Simulation summary

SrZn$_{2}$Sb$_{2}$ (space group P$\bar{3}$m1) was studied in DFT (r2SCAN), where its atomic volume equals 27.3 A^3/atom. In the lab, it shows a volume of 27.06 Å³/atom (diffraction).
Within LAK, NaFeMnO$_{4}$ (space group Imma) is found to have an atomic volume of 11.2 A^3/atom.
CrNiPt$_{2}$Cd$_{2}$ (space group R3m) was studied in DFT-PBE (remark: not the ground state), where its atomic volume equals 19.6 A^3/atom.
TiTaC2 (space group Pmm2) was studied in DFT-PBEsol, where its atomic volume equals 11.0 A^3/atom.
Within bond-order (force field), wurtzite cadmium(II) telluride (starting prototype: wurtzite) is found to have an atomic volume of 34.1 A^3/atom. Measurements on CdTe (F-43m) find a volume of 34.01 Å³/atom (diffraction).
Within PET-OMat-S (machine-learned potential), open-framework elemental silicon (Si24) (-0.75% isotropic strain within the (001) plane) is found to have an atomic volume of 21.8 A^3/atom. Experimentally, unstrained Si (Fd-3m) has a volume of 20.02 Å³/atom (300 K, diffraction).
Within DFT-PBE, ScTaPd2Pb2 (space group R3m) is found to have an atomic volume of 21.9 A^3/atom.
SnSiGe$_{2}$ (space group R3m) (+3% isotropic strain within the (0001) plane) was studied in PET-OMAD-S (machine-learned potential), where its atomic volume equals 25.8 A^3/atom.
Nb$_{3}$Ga (space group Pm$\bar{3}$m) was studied in DFT-PBEsol, where its atomic volume equals 16.7 A^3/atom. Experiment gives Nb3Ga (Pm-3n) a volume of 17.21 Å³/atom (diffraction).
tetragonal barium metatitanate (space group P4mm) (uniaxial strain ε = -0.8% along [001]) was studied in SevenNet-l3i5 (machine-learned potential), where its atomic volume equals 13.4 A^3/atom. Experimentally, unstrained BaTiO3 (P4mm) has a volume of 12.86 Å³/atom (diffraction).
hexagonal zinc telluride (space group P6$_{3}$mc) was studied in DFT-PBEsol, where its atomic volume equals 27.8 A^3/atom. Experimentally, it has a volume of 27.59 Å³/atom (diffraction).
Ti$_{2}$Nb$_{3}$N$_{5}$ (space group C2/m) (uniaxial strain ε = +2% along [100]) was studied in PET-MAD-S 1.6 (machine-learned potential), where its atomic volume equals 10.3 A^3/atom.